compound; space group; case; functional; result; observed
PtNi4; I4/m; +2.4% biaxial strain in the (001) plane; DFT (PBEsol); magnetic moment per atom 0.57 μB per atom; -
ferruccite (NaBF4); -; uniaxial ε_[001] = +2.4%, ε⊥ = 0; DFT (PBEsol); "average nearest-neighbor distance 1.572 Å; shortest Na–neighbor distance in the first coordination shell 2.377 Å; maximum first-shell bond length around sodium 2.553 Å"; -
Ni3Pt4Cu; No. 123; -; DFT (r2SCAN); "elastic stiffness constant C13 188.6 GPa; elastic stiffness constant C33 276.6 GPa; elastic stiffness constant C44 123.1 GPa; max. atomic spin moment ms 1.014 μB; Poisson's ratio (Hill) 0.323; polycrystalline longitudinal elastic wave velocity vl 4.670 km s⁻¹"; -
ZnSnP14; Pnma; -3% uniaxial strain along [010]; hybrid DFT (HSE06); "computed minimum direct band gap 1.878 eV; uniaxial stress σ (positive in tension) -5.853 GPa"; unstrained ZnSnP14 (Pnma): band gap 1.6 eV
ZrTiPd2Si4; No. 6; -; WC; average volume per atom 15.4 Å^3/atom; -
Ta3Al; P4/mmm; -; DFT (r2SCAN); computed bandgap 0.00 eV; Ta3Al (phase not stated): band gap 0 eV (metallic, no gap)
ZrSn3Se8; No. 164; -; v2-sregTM; mh* (harmonic average over directions) 0.344 mₑ; -
thortveitite-type In2Ge2O7; -; -; MACE-MPA-0 (machine-learned potential); average volume per atom 13.5 Å^3/atom; volume 12.54 Å³/atom (diffraction)
YPd5Al2; No. 139; -; BEEF-vdW; density of states within about 0.2 eV of the Fermi energy 0.304 states/eV per atom; -
Ba3SrCu4O8; Cm; +3% biaxial strain in the (010) plane; DFT (PBEsol); computed bandgap 0.00 eV; -
LiNbSe3; R-3; -; DFT (r2SCAN); electron effective mass 0.87 mₑ; -
CaIr2In7; I4/mmm; -; PET-OMat-S (machine-learned potential); ΔHf -0.25 eV atom⁻¹; -